compound & space group & system & functional & remark & result & measured \\
\hline
rhombohedral In$_{2}$Al$_{5}$As$_{6}$Sb & #160 & +1.5% uniaxial strain along [1-100] & DFT (r2SCAN) & - & mean lateral strain ε$_{lat}$ -0.359 % & - \\
tetragonal BaIn$_{6}$Si$_{2}$ & #123 & - & DFT (r2SCAN) & - & cell volume per atom 26.0 Å3/atom & - \\
tetragonal Ti$_{4}$RuAu & #123 & +3.6% uniaxial strain along [001] & SCAN & - & reflectance at 589 nm 58.85 %; index of refraction at 589 nm 3.849; 589 nm extinction coefficient 3.728; index of refraction at 193 nm 1.218; 193 nm extinction coefficient 2.468 & - \\
orthorhombic ZrNbSiGe & #47 & -0.5% biaxial strain in the (100) plane & DFT (r2SCAN) & - & cell volume per atom 17.4 Å3/atom & - \\
Ta5Ru & C2/m & -1.5% biaxial strain in the (001) plane, other dimensions held & WC & - & computed energy gap 0.00 eV & - \\
monoclinic MoSn$_{2}$S$_{4}$Se$_{2}$ & #12 & -2% biaxial strain in the (001) plane & PBEsol+DMFT & - & computed energy gap 0.00 eV & - \\
Pb2SnS2Te & I4/mmm & - & DFT (PBEsol) & - & formation energy per atom -0.42 eV per atom & - \\
monoclinic RbTlIn$_{2}$ICl$_{3}$ & #6 & - & PET-OMat-S (machine-learned potential) & - & formation energy per atom -1.18 eV per atom & - \\
rhombohedral Mg$_{7}$ZnO$_{8}$ & #166 & - & MACE-MPA-0 (machine-learned potential) & - & formation energy per atom -2.66 eV per atom & - \\
monoclinic Ag$_{2}$NiPbO$_{4}$ & #10 & - & HISS & not the ground state; doubtful & computed energy gap 1.72 eV & - \\
antipolar orthorhombic ZrO$_{2}$ & - & - & MACE-MPA-0 (machine-learned potential) & - & cell volume per atom 11.7 Å3/atom & ZrO2 (P21/c): volume = 11.72 Å³/atom (diffraction) \\
orthorhombic MgHg$_{3}$Se$_{3}$Te & #38 & - & DFT-LDA & doubtful: it includes the strain energy of another functional's geometry & formation energy per atom -0.42 eV per atom & - \\
monoclinic MgSnSi$_{2}$O$_{7}$ & #5 & on the lattice of MgTiSi2O7 & mBJ & - & computed energy gap 6.05 eV & - \\
tetragonal Ca$_{2}$CuAgNiO$_{2}$S$_{2}$ & #119 & - & DFT (PBEsol) & - & net spin moment 0.04 μB/atom & - \\
tetragonal BaRu$_{2}$SbP & #107 & - & rSCAN & doubtful: it includes the strain energy of another functional's geometry & formation energy per atom -0.78 eV per atom & - \\
TiPtS2Se2 & P-3m1 & on the lattice of TiSnS2Se2 & r2SCAN+rVV10 & - & Voigt–Reuss–Hill shear modulus 16.80 GPa; Young's modulus E in the Hill approximation 39.78 GPa; single-crystal elastic constant C11 117.0 GPa; single-crystal elastic constant C12 27.86 GPa; single-crystal elastic constant C13 3.54 GPa & - \\